Simulation summary

BaAl2TiO6 (P4/mmm) was studied in rigid-ion Morse (force field), where its C11 equals 176.0 GPa, its C12 equals 243.8 GPa, its C13 equals 128.2 GPa, its C33 equals 298.8 GPa and its C44 equals 6.21 GPa.
Sr3Nb2O8 (strontium niobium oxide) (No. 166) was studied in PET-MAD-S 1.6 (machine-learned potential) (remark: doubtful: the cell is unstable against strain in DFT), where its C11 equals 109.5 GPa, its C12 equals 48.73 GPa, its C13 equals 73.64 GPa, its C33 equals 217.3 GPa and its C44 equals -1.17 GPa.
PbSiAs2 (No. 160) was studied in PET-MAD-S 1.6+D3(BJ) (machine-learned potential) (remark: doubtful: the cell is unstable against strain in DFT), where its C11 equals 79.37 GPa, its C12 equals 21.32 GPa, its C13 equals 4.45 GPa, its C33 equals 30.40 GPa and its C44 equals -1.14 GPa.
Within PBE, PbZnO2 (P3m1) (at 0.5 GPa) is found to have a C11 of 122.6 GPa, a C12 of 58.16 GPa, a C13 of 47.75 GPa, a C33 of 107.1 GPa and a C44 of -15.67 GPa.
SnO (tin oxide) (No. 216) was studied in PBEsol (remark: doubtful: the cell is unstable against strain in DFT), where its C11 equals 66.81 GPa, its C12 equals 66.05 GPa and its C44 equals -38.35 GPa.
Within rVV10, CuGeO2 (P4/nmm) (remark: doubtful: the cell is unstable against strain in DFT) is found to have a C11 of 160.7 GPa, a C12 of 130.7 GPa, a C13 of 12.70 GPa, a C33 of 35.12 GPa and a C44 of -38.07 GPa.
Within SevenNet-l3i5 (machine-learned potential), In2HfZrSi2 (indium hafnium zirconium silicide) (No. 164) is found to have a C11 of 88.99 GPa, a C12 of 125.9 GPa, a C13 of 79.55 GPa, a C33 of 160.7 GPa and a C44 of 11.30 GPa.
intermetallic MgBi2 (No. 191) was studied in SevenNet-l3i5 (machine-learned potential) (remark: doubtful: the cell is unstable against strain in DFT), where its C11 equals 24.49 GPa, its C12 equals 85.22 GPa, its C13 equals 27.18 GPa, its C33 equals 71.42 GPa and its C44 equals -3.18 GPa.
Within PET-OMAD-S (machine-learned potential), intermetallic AgCuGa (No. 107) is found to have a C11 of 105.4 GPa, a C12 of 112.1 GPa, a C13 of 98.04 GPa, a C33 of 133.3 GPa and a C44 of 47.56 GPa.
WAs (tungsten arsenide) (No. 109) was studied in SevenNet-0 (machine-learned potential), where its C11 equals 215.7 GPa, its C12 equals 231.0 GPa, its C13 equals 186.8 GPa, its C33 equals 195.5 GPa and its C44 equals 11.08 GPa.
alpha-NaFeO2-type NaInO2 (R-3m) (on the lattice of CuInO2) was studied in PBE, where its C11 equals 190.4 GPa, its C12 equals 79.68 GPa, its C13 equals 119.7 GPa, its C33 equals 342.2 GPa and its C44 equals -57.24 GPa.
Within PBE+D4, HgH2 (mercury hydride) (No. 136) is found to have a C11 of 10.28 GPa, a C12 of 12.83 GPa, a C13 of 8.09 GPa, a C33 of 13.09 GPa and a C44 of 6.09 GPa.
Mg2CdPb (F-43m) was studied in PET-OMat-S (machine-learned potential), where its C11 equals 37.30 GPa, its C12 equals 43.75 GPa and its C44 equals 11.74 GPa.
Within AM05, bcc Pd (remark: doubtful: the cell is unstable against strain in DFT) is found to have a C11 of 179.4 GPa, a C12 of 211.6 GPa and a C44 of 125.7 GPa.
Within PBEsol, Pb (Im-3m) (remark: doubtful: the cell is unstable against strain in DFT) is found to have a C11 of 32.58 GPa, a C12 of 54.80 GPa and a C44 of 21.21 GPa.
LiNbBr3 (lithium niobium bromide) (No. 194) was studied in r²SCAN, where its C11 equals 35.24 GPa, its C12 equals 30.80 GPa, its C13 equals 10.43 GPa, its C33 equals 48.09 GPa and its C44 equals -1.48 GPa.
MgTiO3 (magnesium titanium oxide) (No. 160) was studied in PBEsol (remark: doubtful: the cell is unstable against strain in DFT), where its C11 equals 181.9 GPa, its C12 equals 155.7 GPa, its C13 equals 56.76 GPa, its C33 equals 197.3 GPa and its C44 equals -760.4 GPa.
Within SevenNet-0 (machine-learned potential), Mg (No. 229) is found to have a C11 of 30.74 GPa, a C12 of 33.31 GPa and a C44 of 16.03 GPa.
Within SevenNet-l3i5 (machine-learned potential), β′-ZnAg is found to have a C11 of 88.81 GPa, a C12 of 95.39 GPa and a C44 of 19.02 GPa. Experiment gives it a C11 of 101.9 GPa (ultrasonic pulse-echo data of Matsuo 1980) and a C44 of 54.8 GPa (ultrasonic pulse-echo data of Matsuo 1980).
Within PET-OMat-S (machine-learned potential), BeSc2P2S (No. 187) (remark: doubtful: the cell is unstable against strain in DFT) is found to have a C11 of 88.25 GPa, a C12 of 44.93 GPa, a C13 of 46.73 GPa, a C33 of 187.1 GPa and a C44 of -19.56 GPa.
SbGaPAs (No. 160) was studied in PET-OMAD-S (machine-learned potential), where its C11 equals 77.64 GPa, its C12 equals 29.63 GPa, its C13 equals 18.24 GPa, its C33 equals 46.22 GPa and its C44 equals -12.17 GPa.
ZrSiC2 (P3m1) was studied in PBEsol (remark: doubtful: the cell is unstable against strain in DFT), where its C11 equals 279.2 GPa, its C12 equals 101.3 GPa, its C13 equals 105.1 GPa, its C33 equals 331.9 GPa and its C44 equals -28.13 GPa.
Within MACE-MPA-0 (machine-learned potential), K6AuCuO2 (potassium gold copper oxide) (No. 187) is found to have a C11 of 17.33 GPa, a C12 of 6.77 GPa, a C13 of 1.68 GPa, a C33 of 26.03 GPa and a C44 of -1.58 GPa.
Ta3Si5 (P4/mmm) was studied in PET-OMat-S (machine-learned potential), where its C11 equals 79.76 GPa, its C12 equals 254.6 GPa, its C13 equals 128.3 GPa, its C33 equals 236.9 GPa and its C44 equals 49.81 GPa.